DFT results

[r²SCAN+U] Na2Mn3Cl8 in C2/m: mean atomic volume = 24.3 Å^3/atom; vs experimental value: Na2Mn3Cl8 (R-3m): volume 24.19 Å³/atom (diffraction)
[DFT (r2SCAN)] Ba3PbHf2O9 in P-3m1: mean atomic volume = 14.9 Å^3/atom
[DFT (r2SCAN)] Na2HoIO6 in P2_1/c: mean atomic volume = 12.5 Å^3/atom
[DFT (r2SCAN)] Fe3Ni3Rh2 in Pmmm: mean atomic volume = 12.1 Å^3/atom
[DFT (r2SCAN)] Nb3MnFe8 in R3m: mean atomic volume = 13.4 Å^3/atom
[r²SCAN+rVV10] Ba2In2Bi2P in C2/m: mean atomic volume = 32.7 Å^3/atom
[r²SCAN+rVV10] BiCdO2I in P2_1/m: mean atomic volume = 21.9 Å^3/atom
[DFT (r2SCAN)] Sc4MgRh2Cu in R-3m: mean atomic volume = 17.9 Å^3/atom